crystal; symmetry; system; experimental value; method; result
orthorhombic indium vanadate; No. 63; -; a = 5.758, b = 8.53, c = 6.587 Å (powder X-ray diffraction, on the paper's own axes); RPBE; "lattice constant a 5.837 Å; lattice constant b 8.833 Å; lattice constant c 6.822 Å"
CsCl-type CsI; Pm-3m; on the r2SCAN+rVV10 structure; band gap = 6.2 eV; DD-RSH-CAM with spin-orbit coupling; theoretical band gap 6.1 eV